Simulation summary

crystal; space group; system; functional; cell volume per atom [Å^3/atom]; measured
As3GaIn4Sb2; R3m; (11-20) biaxial strain, ε = +0.5%; DFT-PBEsol; 29.8; -
AgBiCu; F-43m; -; hybrid DFT (HSE06); 21.3; -
Cd4SeTe5Zn2; P3m1; (0001) biaxial strain, ε = -3%; DFT-PBEsol; 29.8; -
RuSrZn; P-6m2; -; DFT (r2SCAN); 22.8; -
AsAuCs2; Cmcm; at 4 gigapascals; rSCAN; 31.7; -
AlAs3GaIn; Cm; -; DFT (r2SCAN); 24.5; -
Mn2RhGe; P4/mmm; -; MS-B86bl; 13.8; -
CuS7Y3Zr; P6_3mc; -; PET-MAD-S 1.6 (machine-learned potential); 21.5; -
CdHg2Zn2Te5; I-4m2; -; Stillinger-Weber (force field); 31.5; -
ordered HgS0.25Se0.75; Pm; -; PET-MAD-S 1.6 (machine-learned potential); 28.9; -
Fr4Na4SeTe3; I4mm; -; HISS; 39.9; -
Sr3InO; Pm-3m; -2% biaxial strain in the (001) plane; DFT (r2SCAN); 27.8; -
Pt4InGa3Ge4; P-43m; -; hybrid DFT (HSE06); 18.3; -
Mg2SSe2Zn; Imm2; -; hybrid DFT (HSE06); 24.0; -
B2 rhodium aluminide; -; -; AM05; 13.1; -
Ga5N3As2; R3m; -; hybrid DFT (HSE06); 15.5; -
As2HfTi2Zr; I4mm; -; rMS-RPBEl; 17.5; -
COSn4; P2/m; -; hybrid DFT (HSE06); 19.8; -
As2GeS2Te2; R3m; -; vdW-DF3-opt1; 23.7; -
AuHfZn2; F-43m; -; PET-OMat-S (machine-learned potential); 17.1; -
Cd2S3SeZn2; Amm2; -; PET-MAD-S 1.6 (machine-learned potential); 23.1; -
ordered Ta0.25Nb0.75Mo; Pmmm; +0.8% uniaxial strain parallel to [010]; DFT (r2SCAN); 16.7; -
InBi; F-43m; -; optPBE-vdW; 40.5; InBi (P4/nmm): volume = 29.88 Å³/atom (diffraction)
cadmium metastannate; P2_1/m; -1.5% uniaxial strain parallel to [010]; WC; 15.3; -